DFT results

1. AlB₂Fe₂ (space group Pbam): DFT-r2SCAN total magnetic moment per atom 0.60 μ_B/atom; vs measured: FeAl0.5B (alloy, Cmmm): saturation moment per atom = 0.476 μB (2 K, SQUID saturation magnetization)
2. B₂Co₂Mn (space group Cmmm): DFT-r2SCAN (remark: the magnetic order is undecided) total magnetic moment per atom 0.00 μ_B/atom
3. Hf₄In₅Mn₂ (space group P2/m): DFT-r2SCAN total magnetic moment per atom 0.41 μ_B/atom
4. LiRhS₂ (space group P3m1): r²SCANh total magnetic moment per atom 0.00 μ_B/atom
5. Ag3ZnO2 (space group P31m): DFT-r2SCAN total magnetic moment per atom 0.00 μ_B/atom
6. C11b moly disilicide: DFT-PBEsol total magnetic moment per atom 0.00 μ_B/atom
7. ScSb3Te6 (space group P21/m): r²SCAN+rVV10 total magnetic moment per atom 0.00 μ_B/atom
8. FeHfMnN₃ (space group Pmn2₁): DFT-r2SCAN total magnetic moment per atom 0.00 μ_B/atom